Calculations on Au2CuSn3 in Cm (-1% (010) biaxial strain) with PET-OMat-S (machine-learned potential) yield a volume of 22.2 Å³ per atom.
Calculations on Cs2AgSbCl6 in P4/mmm (under 6 GPa pressure) with PET-OMat-S (machine-learned potential) yield a volume of 27.3 Å³ per atom. Experimentally, Cs2AgSbCl6 (Fm-3m) at ambient pressure has a volume of 30.32 Å³/atom (213 K, diffraction).
Calculations on SiGe in P6_3/mmc with optB88-vdW yield a volume of 19.3 Å³ per atom.
Calculations on La2O2Te in I4/mmm with RPBE yield a volume of 23.2 Å³ per atom. Experimentally, La2O2Te (I4/mmm) has a volume of 22.26 Å³/atom (diffraction).
With GFN1-xTB (tight binding), we obtain for Ga2AlAs3 in Imm2 a volume of 23.2 Å³ per atom.
Calculations on CdZn2S3 in P3m1 with vdW-DF-cx yield a volume of 21.6 Å³ per atom.
Calculations on SnGeO4 in F-43m with DFT (PBE) yield a volume of 25.2 Å³ per atom.
Calculations on anatase HfO2 in I41/amd (-0.5% biaxial strain in the (001) plane) with vdW-DF yield a volume of 14.5 Å³ per atom. In the lab, unstrained HfO2 (P21/c) shows a volume of 11.53 Å³/atom (diffraction).
Calculations on Ru2PtPd2Ni3 in Pmm2 with DFT (PBEsol) yield a volume of 12.8 Å³ per atom.
With PBE+U, we obtain for LiFeAlF6 in P321 a volume of 11.1 Å³ per atom.
With DFT (PBE), we obtain for tetragonal NaNbO3 in P4/mbm (+2% (110) biaxial strain) a volume of 12.7 Å³ per atom. In the lab, unstrained NaNbO3 (Pbcm) shows a volume of 11.92 Å³/atom (diffraction).
Calculations on Ga2PBi in R3m (-3% uniaxial strain along [0001]) with DFT-LDA yield a volume of 24.5 Å³ per atom.
Calculations on Mo3Ag in P2/m (+1.5% uniaxial deformation along [100]) with PET-MAD-S 1.6 (machine-learned potential) yield a volume of 16.1 Å³ per atom.
Calculations on Ta3NbN4O4 in Cm (+3% (001) biaxial strain) with MACE-MPA-0 (machine-learned potential) yield a volume of 14.5 Å³ per atom.
With DFT (PBEsol), we obtain for Pb2ZrTiO6 in P4/mmm a volume of 13.2 Å³ per atom.
With DFT (PBE), we obtain for In2B3N3P2 in Cm a volume of 11.9 Å³ per atom.
With vdW-DF, we obtain for 1T-Li2MnO2 a volume of 9.8 Å³ per atom. Experiment gives Li2MnO2 (P-3m1) a volume of 9.38 Å³/atom (diffraction).
Calculations on Ag3Cu3Sn2 in P-6m2 with r2SCAN meta-GGA yield a volume of 16.6 Å³ per atom.
Calculations on rutile WO2 in P42/mnm (-1.2% biaxial strain in the (001) plane) with DFT (PBEsol) yield a volume of 10.8 Å³ per atom. In the lab, unstrained WO2 (P21/c) shows a volume of 11.09 Å³/atom (diffraction).
With PET-OMAD-S (machine-learned potential), we obtain for InGa3AsSb3 in R3m a volume of 28.4 Å³ per atom.
With DFT (PBE), we obtain for SmMnC4 in Pbam a volume of 9.5 Å³ per atom.
With DFT (PBEsol), we obtain for HfZrTi2Si4 in Pm a volume of 15.9 Å³ per atom.
With r²SCAN+D3(BJ), we obtain for Mo4SSe7 in Pm (-1% uniaxial deformation along [100]) a volume of 20.0 Å³ per atom.
With PET-OMAD-S (machine-learned potential), we obtain for HfZrCN in P3m1 a volume of 12.4 Å³ per atom.